{"formula": "fcc iron", "xc": "GGA-PBE", "remark": "not the ground state", "average volume per atom [Å3/atom]": 10.5, "experiment": "volume = 11.58 Å³/atom (diffraction)"}